Simulation summary

hybrid DFT (HSE06) run on orthorhombic Ni5Pt in Cmmm finished: volume = 12 Å³ per atom
DFT (r2SCAN) run on hexagonal C2NbSi in P63mc finished: resistivity from phonons at 300 K (in the basal plane) = 58.66 μΩ cm, resistivity from phonons at 300 K (along c) = 38.45 μΩ cm, electron-phonon coupling constant λ = 0.822, electrons' mean free path at 300 K = 2.873 nm
HSE12 run on orthorhombic AgRhW2 in Pmm2 finished: volume = 15 Å³ per atom
DD-r2SCANH run on tetragonal Al2GaP3 in I-4m2, +2% equibiaxial strain in (001) finished: computed smallest direct gap = 2.420 eV
PET-OMat-S (machine-learned potential) run on rhombohedral AgMgSr2 in R3m finished: volume = 39 Å³ per atom
hybrid DFT (HSE06) run on FePd2Cu in P4/mmm, +1.5% uniaxial strain along [001] (remark: doubtful: the cells may be in different spin or electronic states, so their differences needn't come from the stated change) finished: density of states within about 0.2 eV of the Fermi level = 0.276 states/eV per atom, spin polarisation near the Fermi level = -25.63 %, largest spin moment on one atom = 3.550 μB, uniaxial stress, positive in tension = 0.463 GPa
DFT (PBEsol) run on orthorhombic Ba2GeMg2Si in Pmc21 finished: bulk modulus = 37 GPa
MACE-MPA-0 (machine-learned potential) run on Sc2PdAg in P4/mmm finished: lowest optical phonon at the zone centre (negative if imaginary) = 78.44 cm⁻¹
DFT (PBEsol) run on tetragonal O5SbTa in P4/nmm finished: lowest optical phonon at the zone centre (negative if imaginary) = -65.09 cm⁻¹, mean electronic relative permittivity = 4.889, long-wavelength refractive index (mean over directions) = 2.211, birefringence (extraordinary less ordinary index) = 0.074
DFT (PBEsol) run on tetragonal GaNbSc in P4/nmm finished: computed band gap = 0.0 eV
SevenNet-l3i5 (machine-learned potential) run on orthorhombic In2Y2Zr in Immm (remark: doubtful: it relaxed to a cell whose proportions differ from the given one's by over 8%) finished: lowest optical phonon at the zone centre (negative if imaginary) = 41.85 cm⁻¹
hybrid DFT (HSE06) run on Cd4SSe3 in Pm, -0.8% biaxial strain in the (001) plane finished: volume = 28 Å³ per atom
DFT (r2SCAN) run on rhombohedral Al3Ga2PSb4 in R3m, [0001]–[11-20] shear strain: +4.5% finished: mean distance to the nearest neighbour = 2.560 Å, shortest distance from P to its first shell of neighbours = 2.381 Å, longest distance from P to its first shell of neighbours = 2.561 Å
DFT (r2SCAN) run on CsCl-type ruthenium monoaluminide finished: Poisson's ratio (Hill average) = 0.277, longitudinal speed of sound in a polycrystal = 6.876 km/s, transverse speed of sound in a polycrystal = 3.819 km/s, elastic Debye temperature = 534.9 K; vs measured: Poisson's ratio = 0.28 (polycrystal, experimental column of Table 8)
DFT (r2SCAN) run on RbMgP in P4/nmm (remark: without LO-TO splitting) finished: highest zone-center phonon = 341 cm⁻¹
hybrid DFT (HSE06) run on cubic perovskite rubidium calcium trichloride finished: volume = 32 Å³ per atom
vdW-DF-cx run on Mg4IrPtSi2 in P-6m2, on the lattice of Mg4IrPtAl2 finished: density of states within about 0.2 eV of the Fermi level = 0.160 states/eV per atom
DFT (r2SCAN) run on Mg2Hf2GeO8 in C2 (remark: doubtful) finished: electron effective mass = 0.83 electron masses
MS-PBEl run on monoclinic ordered Zr0.5Ti0.5O2 in C2, -3% equibiaxial strain in (001) finished: energy relative to the unstrained cell = 17.08 meV/atom, mean in-plane stress, positive in tension = -7.387 GPa
LC-ωPBE run on zinc blende cadmium(II) telluride, +1% equibiaxial strain in (111) finished: computed smallest direct gap = 5.917 eV; vs measured: unstrained CdTe (cubic, F-43m): band gap = 1.45 eV
PET-OMat-S (machine-learned potential) run on orthorhombic P2SeTeZr2 in Imm2 finished: volume = 21 Å³ per atom
DFT (r2SCAN) run on tetragonal AgSr2 in I4/mcm finished: volume = 38 Å³ per atom
LAK run on hexagonal AlAu in P-6m2 finished: volume = 19 Å³ per atom
PBEsol+U run on ZnAl2Se4 in I-42m, +1% biaxial strain in the (110) plane finished: volume = 24 Å³ per atom; vs measured: unstrained ZnAl2Se4 (I-4): volume = 23.58 Å³/atom (diffraction)
MS-PBEl run on rhombohedral ordered GaP0.6Sb0.4 in R3m (remark: doubtful: it includes the strain energy of another functional's geometry) finished: formation energy = -0.2 eV per atom
DFT (PBEsol) run on monoclinic CdHg3SSe2Te in Cm finished: volume = 29 Å³ per atom
DD-r2SCANH run on orthorhombic MoO8V2 in Cmm2, uniaxially strained by -1% along [100] finished: computed smallest direct gap = 3.143 eV
SevenNet-l3i5 (machine-learned potential) run on Er2In2S in R-3m finished: formation energy = -0.9 eV per atom
hybrid DFT (HSE06) run on Ca6SeTe5 in C2/m finished: computed band gap = 2.4 eV
DFT (r2SCAN) run on triclinic As4O7 in P-1 (remark: doubtful: two programs disagree under PBEsol) finished: lattice constant a = 6.660 Å, lattice constant b = 6.975 Å
PET-OMat-S (machine-learned potential) run on tetragonal Co8Cr in I4/mmm finished: lowest optical phonon at the zone centre (negative if imaginary) = 169.3 cm⁻¹
rVV10 run on Zr2SnS5Se in P3m1, at 1 GPa finished: lowest optical phonon at the zone centre (negative if imaginary) = 27.41 cm⁻¹